Computed values

HSE06 predicts that MnCaF6 in P312 has a volume of 13.9 Å³ per atom.

B1WC predicts that Sr2LaInTe4 in P2/m has a calculated band gap of 0.73 eV.

r2SCAN gives Cu4P3S4 in P-1 ((001) in-plane biaxial strain of -1.6%) an energy relative to the unstrained cell of 3.005 meV/atom and a mean in-plane stress, positive in tension of -1.689 GPa.

HSE12s gives SrLi2K2P2 in R-3m ((0001) in-plane biaxial strain of -3%, no out-of-plane cell relaxation) a calculated band gap of 0.00 eV.

mBEEF gives Y2HoO4I in P4/mmm (remark: doubtful: it includes the strain energy of another functional's geometry) a formation energy of -3.43 eV per atom.

PET-MAD-S 1.6 (machine-learned potential) predicts that Ga2Au2C3 in R3m has a formation energy of 1.07 eV per atom.

r2SCAN gives Sn2Cd2MgSe5 in R-3m a formation energy of -0.70 eV per atom.

HSE06 gives CsZn2I5 in C2 a calculated band gap of 4.19 eV.

rev-vdW-DF2 predicts that Bi2Sb2STe5 in R3m has a formation energy of -0.20 eV per atom.

PET-OMAD-S+D3(BJ) (machine-learned potential) predicts that Mg3Zn3Se4Te2 in P3m1 has a formation energy of -0.73 eV per atom.

PBEsol gives CuSiNS in R3m a reflectance at 589 nm of 41.30 %, a refractive index at 589 nm of 3.296, an extinction coefficient at 589 nm of 2.001, a refractive index at 193 nm of 1.372 and an extinction coefficient at 193 nm of 1.273.

LDA predicts that MnAlGe in Pmmn (spins 90° spiral) has a density of states within about 0.4 eV of the Fermi level of 0.926 states/eV per atom and a largest spin moment on one atom of 0.864 μB. In experiments on MnAlGe (P4/nmm), the ordered moment is 1.4 μB (powder, for Mn, neutron diffraction).

Stillinger-Weber (force field) predicts that Zn3S2Se in P-4m2 has a volume of 20.8 Å³ per atom.

PET-OMAD-S (machine-learned potential) predicts that BAl2N2As in P3m1 has a lowest optical phonon at the zone centre (negative if imaginary) of 66.83 cm⁻¹.

r2SCAN predicts that rhombohedral lanthanum orthoferrite (+1% strain applied along the [11-20] axis) (remark: doubtful: the cells may differ in a second way, such as a distortion that only some of them made, so their differences needn't come from the stated change) has a magnetic moment of 0.99 μB per atom. Measurements on unstrained LaFeO3 (orthorhombic perovskite, Pnma) find a saturation moment per atom of 0.0088 μB (single crystal, in a saturating field, weak ferromagnetic moment of canted antiferromagnet, bulk).

r2SCAN predicts that VNb2N3 in Cm (+1.2% strain applied along the [100] axis) has a volume of 10.1 Å³ per atom.

PBEsol+DMFT predicts that GaNi5P in P4/mmm has a largest lasting moment of a d shell in the paramagnet of 0.050 μB, a largest instantaneous moment of a d shell of 0.992 μB and a mass enhancement of the quasiparticles of 1.331.

PET-OMAD-S+D3(BJ) (machine-learned potential) predicts that C4H3Cl2NS in P2_1/c (at 6 gigapascals) has a volume of 10.7 Å³ per atom. As measured, C4H3Cl2NS (P21/c) at ambient pressure has a volume of 15.05 Å³/atom (293 K, diffraction).

r²SCAN+D3(BJ) predicts that C14H14N4O4 in P-1 (at 2 gigapascals) has a volume of 8.2 Å³ per atom. As measured, C14H14N4O4 (P-1) at ambient pressure has a volume of 9.93 Å³/atom (298 K, diffraction).

PET-MAD-S 1.6 (machine-learned potential) predicts that Al2SrBaF10 in C2 has a shear modulus (Hill average) of 25.27 GPa, a Young's modulus (Hill average) of 53.85 GPa, a Poisson's ratio (Hill average) of 0.066, a longitudinal speed of sound in a polycrystal of 3.792 km/s, a transverse speed of sound in a polycrystal of 2.586 km/s and an elastic Debye temperature of 342.4 K.

PBEsol+U+SOC gives RuPrNaH6 in F-43m a magnetic moment of 0.21 μB per atom.

evGW0@r²SCAN predicts that Li2NaCs2Br5 in P1 (+3% strain applied along the [100] axis) has a calculated band gap of 7.09 eV.

PBEsol gives TiMgN2 in P3m1 a bulk modulus of 188 GPa.

PBE0 predicts that scandium oxyiodide in Pmmn has a calculated band gap of 3.85 eV.

HSE06 gives HfSn3S7Se in R3m (-1.6% biaxial strain in the (0001) plane) a strain normal to the (0001) plane of 0.716 %.

LDA predicts that AlAgY in P-62m (remark: doubtful: it includes the strain energy of another functional's geometry) has a formation energy of -0.49 eV per atom.

HSE06 gives Hg3Cd2S5 in R3m a calculated band gap of 0.88 eV.

r2SCAN gives Ni7Ta in Fm-3m (+3% strain applied along the [110] axis) a density of states within about 0.2 eV of the Fermi level of 0.842 states/eV per atom, a spin polarisation near the Fermi level of -76.49 % and a largest spin moment on one atom of 0.985 μB.

PBEsol predicts that WZr4C4 in I4/m has a bulk modulus of 218 GPa.

r2SCAN predicts that CoNb7 in Im-3m has a magnetic moment of 0.07 μB per atom.

vdW-DF gives Fe3N2 in I4/mmm (ferromagnetic configuration) (remark: doubtful: it includes the strain energy of another functional's geometry) a formation energy of -0.06 eV per atom.

PET-OMAD-S+D3(BJ) (machine-learned potential) gives silver aluminium sulfide in Pna2_1 (+1.5% strain applied along the [001] axis) an energy relative to the unstrained cell of 0.978 meV/atom and a uniaxial stress, positive in tension of 1.162 GPa.